Calculated properties

According to GGA-PBEsol, the (110) tetragonal Ag₇Cu₃ surface (P4/mmm) (6.0 Å thick film) has a work function of 4.5 eV.

At the r2SCAN+SOC level, the (110) orthorhombic TiMoGe₄ surface (F222) (6.4 Å thick film) shows a work function of 4.5 eV.

According to r²SCAN, scheelite-type SrMoO4 (I41/a) has a volume of 15 Å³ per atom. In the lab, it shows a volume of 14.71 Å³/atom (diffraction).

According to r²SCAN, monoclinic ordered Sn₀.₅Si₂.₅N₄ (Pm) has a volume of 11 Å³ per atom.

At the GGA-PBEsol level, pyrite-type plumbic oxide shows a formation energy of -0.9 eV per atom. Experimentally, PbO2 (tetragonal, P42/mnm) has a formation enthalpy of -277 kJ/mol, or -0.957 eV/atom.

According to HSEsol, tetragonal Zn₂Ga (I4/mmm) has a density of states within about 0.4 eV of the Fermi level of 0.211 states/eV per atom.

At the r2SCAN+rVV10 level, CoTeBr (C2/m) shows a volume of 23 Å³ per atom.

According to r2SCAN+SOC, a Mg atom occupying an Al lattice site (Mg_Al) (11-fold site) in trigonal Cu₂Al₃ (P3̄m1) (substituted fraction x = 1/18) has a density of states within about 0.4 eV of the Fermi level of 0.238 states/eV per atom.

According to r2SCAN+SOC, an Al atom occupying a Ga lattice site (Al_Ga) in NaCl-type gallium monotelluride (substituted fraction x = 1/27) (remark: doubtful: it includes the strain energy of another functional's geometry) has a substitution energy of -0.4 eV.

At the DFT-LDA level, the (110) tetragonal FePt₄Ni₄ surface (I4/mmm) (11.1 Å thick film) (remark: doubtful: it includes the strain energy of another functional's geometry) shows a surface energy of 2.4 J/m².

At the vdW-DF3-opt2 level, a (110)-oriented slab of MgSc₃Ir₂ (thickness t ≈ 9 Å (ordered-cell indices), Pt substitution at the outermost Ir sites) (remark: doubtful) shows a density of states within about 0.2 eV of the Fermi level of 0.710 states/eV per atom.

At the GGA-PBEsol level, a neutral Rb interstitial in Rb2OsF2Cl4 (C2/m) (36-atom cell) shows a net spin moment of the cell of 7 μB and a largest spin moment on one atom of 0.963 μB.

According to HSE, rhombohedral SnHgSe₂ (R3m) has a computed smallest direct gap of 0.699 eV.

At the r2SCAN+D3(BJ) level, a neutral Se vacancy (V_Se) (site 5 of 6) in trigonal ordered GaTe₀.₁₂₅Se₀.₇₅S₀.₁₂₅ (P3m1) (periodic cell with 48 atoms) shows a mean outward shift of the defect site's first shell of neighbours of -0.395 Å and a largest shift of a host atom of 0.395 Å.

According to PET-OMat-S (machine-learned potential), TlIn2WO3F3 (R3) (remark: doubtful: the cell and its end members may not have kept one structure) has an energy of mixing from Tl3WO3F3 and In3WO3F3 in the R3 structure of 3.827 meV/atom.

At the Stillinger-Weber (force field) level, monoclinic ordered Cd₀.₈Hg₀.₂Te (Cm) shows a shear modulus (Hill average) of 18.74 GPa, a Young's modulus (Hill average) of 49.02 GPa, a Poisson's ratio (Hill average) of 0.308, a longitudinal speed of sound in a polycrystal of 3.273 km/s, a transverse speed of sound in a polycrystal of 1.724 km/s and an elastic Debye temperature of 177.3 K.

At the HSE12 level, B2NP (Pmc21) shows a computed band gap of 2.0 eV.

At the r²SCAN level, the (112̄0) rhombohedral BaPdAg₂ surface (R3̄m) (4.6 Å thick film) shows a surface energy of 0.7 J/m².

According to r2SCAN+rVV10, a neutral N self-interstitial (Nᵢ) in tetragonal Sc₂TiZnN (P4/mmm) (periodic cell with 30 atoms) has a density of states within about 0.4 eV of the Fermi level of 0.456 states/eV per atom.

According to DFT-LDA, Y2ScAu (Imm2) has a density of states within about 0.2 eV of the Fermi level of 1.084 states/eV per atom and a mean Fermi velocity of 2.515 10⁵ m/s.

According to PET-MAD-S 1.6 (machine-learned potential), monoclinic Ba₈ZnGa₂ (C2/m) has a volume of 43 Å³ per atom.

At the r2SCAN+D3(BJ) level, a neutral Se vacancy (site 2 of 3) in PdSe6Br2 (P-1) (27-atom cell) shows a computed widest gap near the Fermi level of 0.762 eV and a computed gap between filled and empty levels of 0.762 eV.

According to r²SCAN, tetragonal Ni₃Sn (I4/mmm) has a lattice constant a of 3.761 Å and a lattice constant c of 7.106 Å.

According to HISS, a Mn atom occupying a Si lattice site (Mn_Si) in SrSi2-type barium silicide (substituted fraction x = 1/16) has a computed gap between filled and empty levels of 0.173 eV and a largest spin moment on one atom of 4.464 μB.

According to r²SCAN, hexagonal SrCu₃Ge₂ (P6₃/mmc) has a density of states within about 0.4 eV of the Fermi level of 0.380 states/eV per atom.

According to r2SCAN+rVV10, tetragonal Sc₃Pd₂ (P4/mbm) has a density of states within about 0.2 eV of the Fermi level of 0.899 states/eV per atom.

According to r2SCAN-L, tetragonal Sr₄Ru₂CoNiSi₄ (I4̄2m) has a computed band gap of 0.0 eV.

At the r²SCAN level, a neutral Ag-on-Au antisite (site 7 of 7) in Au13Ag3 (Amm2) (32-atom cell) shows a density of states within about 0.4 eV of the Fermi level of 0.263 states/eV per atom.

At the GGA-PBEsol level, a neutral Mn antisite on the Pd site (Mn_Pd) (next to 2 Mn and 10 Pd) in tetragonal MnPd₈ (I4/mmm) (periodic cell with 27 atoms) shows a mean outward shift of the defect site's first shell of neighbours of -0.016 Å and a largest shift of a host atom of 0.093 Å.

At the PBEsol+U level, Ni substituting for Ti in MgTi2O4 (Fd-3m) (25% Ni) (remark: doubtful: the run may have ended in a false, metastable or unconverged electronic or spin state) shows a density of states within about 0.4 eV of the Fermi level of 0.631 states/eV per atom, a net spin moment of the cell of 0.000 μB and a largest spin moment on one atom of 0.000 μB.

According to r²SCAN, orthorhombic SrScAgSeTe₂ (Cmcm) has a volume of 27 Å³ per atom.

According to HSE06+D3, rhombohedral Bi₂SSe₂ (R3m) has a volume of 28 Å³ per atom.